{"compound": "2H-SnS2", "space_group": "P-3m1", "system": "-1.5% uniaxial strain along [1-100]", "method": "PBEsol+D3", "volume per atom [Å^3/atom]": 22}
{"compound": "In2BP3", "space_group": "I-4m2", "method": "PET-OMat-S (machine-learned potential)", "volume per atom [Å^3/atom]": 21}
{"compound": "Al₂PAs", "space_group": "P-4m2", "method": "DFT (LDA)", "volume per atom [Å^3/atom]": 21}
{"compound": "Pb₄TeSe₃", "space_group": "Pm-3m", "method": "PET-OMAD-S (machine-learned potential)", "volume per atom [Å^3/atom]": 30}
{"compound": "NbGa₂", "space_group": "P6/mmm", "method": "MS2", "volume per atom [Å^3/atom]": 16}
{"compound": "AuIn₂", "space_group": "Fm-3m", "measured": "volume = 22.91 Å³/atom (diffraction)", "method": "DFT-r2SCAN", "volume per atom [Å^3/atom]": 24}
{"compound": "cubic SrCl₂", "system": "1 GPa", "measured": "SrCl2 (Fm-3m) at ambient pressure: volume = 28.23 Å³/atom (diffraction)", "method": "optB88-vdW", "volume per atom [Å^3/atom]": 28}
{"compound": "TiCd", "space_group": "P4/nmm", "measured": "volume = 18.88 Å³/atom (diffraction)", "method": "rev-vdW-DF2", "volume per atom [Å^3/atom]": 19}
{"compound": "B1 SrTe", "system": "+2.4% (111) biaxial strain", "method": "PET-OMat-S (machine-learned potential)", "volume per atom [Å^3/atom]": 39}
{"compound": "PtGe", "space_group": "P6₃/mmc", "measured": "PtGe (Pnma): volume = 16.14 Å³/atom (diffraction)", "method": "PBEsol+SOC", "volume per atom [Å^3/atom]": 17}
{"compound": "CaAg", "space_group": "P4/mmm", "measured": "CaAg (Cmcm): volume = 27.05 Å³/atom (diffraction)", "method": "PET-OMAD-S (machine-learned potential)", "volume per atom [Å^3/atom]": 24}
{"compound": "HfSiC₂", "space_group": "P3m1", "system": "2 GPa", "method": "AM05", "volume per atom [Å^3/atom]": 13}
{"compound": "PbZnS₂", "space_group": "P-4m2", "method": "DFT-PBEsol", "volume per atom [Å^3/atom]": 26}
{"compound": "Nb", "system": "4 GPa", "measured": "Nb (Im-3m) at ambient pressure: volume = 17.98 Å³/atom (diffraction)", "method": "EAM (force field)", "volume per atom [Å^3/atom]": 18}
{"compound": "wurtzite SiC", "system": "1.5 GPa", "measured": "SiC (P63mc) at ambient pressure: volume = 10.34 Å³/atom (diffraction)", "method": "GFN1-xTB (tight binding)", "volume per atom [Å^3/atom]": 11}
{"compound": "zinc-blende ZnS", "space_group": "F-43m", "system": "+1.6% biaxial strain in the (001) plane", "measured": "unstrained ZnS (F-43m): volume = 19.84 Å³/atom (diffraction)", "method": "DFT-r2SCAN", "volume per atom [Å^3/atom]": 20}
{"compound": "RhIrAgCu", "space_group": "P3m1", "method": "DFT-r2SCAN", "volume per atom [Å^3/atom]": 14}
{"compound": "epsilon-TaN", "space_group": "P-62m", "measured": "volume = 11.34 Å³/atom (diffraction)", "method": "PET-OMat-S (machine-learned potential)", "volume per atom [Å^3/atom]": 12}
{"compound": "Hg₂ZnS₃", "space_group": "P3m1", "method": "Stillinger-Weber (force field)", "volume per atom [Å^3/atom]": 23}
{"compound": "Na₂PdH₂", "space_group": "I4/mmm", "method": "DFT-r2SCAN", "volume per atom [Å^3/atom]": 14}
{"compound": "Heusler TiNi₂Ga", "measured": "volume = 12.71 Å³/atom (diffraction)", "method": "DFT (LDA)", "volume per atom [Å^3/atom]": 12}
{"compound": "BaRh₂P₂", "space_group": "I4/mmm", "method": "vdW-DF-cx", "volume per atom [Å^3/atom]": 19}
{"compound": "body-centered tetragonal In", "measured": "volume = 26.14 Å³/atom (diffraction)", "method": "DFT-PBE", "volume per atom [Å^3/atom]": 28}
{"compound": "c-BN", "measured": "volume = 5.91 Å³/atom (diffraction)", "method": "DFT-r2SCAN", "volume per atom [Å^3/atom]": 6}
{"compound": "Ge₃Si", "space_group": "P3m1", "system": "-4.5% (0001) biaxial strain", "method": "Tersoff (force field)", "volume per atom [Å^3/atom]": 20}
{"compound": "antifluorite Rb₂Te", "method": "DFT-r2SCAN", "volume per atom [Å^3/atom]": 52}
{"compound": "NaLi7Se4", "space_group": "P-43m", "method": "DFT (LDA)", "volume per atom [Å^3/atom]": 18}
{"compound": "Si₂GeSn", "space_group": "P-4m2", "system": "-1.5% (001) biaxial strain", "method": "DFT-PBEsol", "volume per atom [Å^3/atom]": 24}
{"compound": "Pt", "system": "uniaxial [110] strain of +4.5%", "measured": "unstrained Pt (Fm-3m): volume = 15.08 Å³/atom (diffraction)", "method": "MACE-MPA-0 (machine-learned potential)", "volume per atom [Å^3/atom]": 16}
{"compound": "rock salt BaS", "space_group": "Fm-3m", "system": "0.5 GPa", "measured": "BaS (Fm-3m) at ambient pressure: volume = 32.58 Å³/atom (diffraction)", "method": "DFT (LDA)", "volume per atom [Å^3/atom]": 31}
{"compound": "Mg₂RhAu", "space_group": "P4/mmm", "method": "DFT-r2SCAN", "volume per atom [Å^3/atom]": 16}
{"compound": "Rb₂SiF₆", "space_group": "Fm-3m", "method": "DFT-PBE", "volume per atom [Å^3/atom]": 17}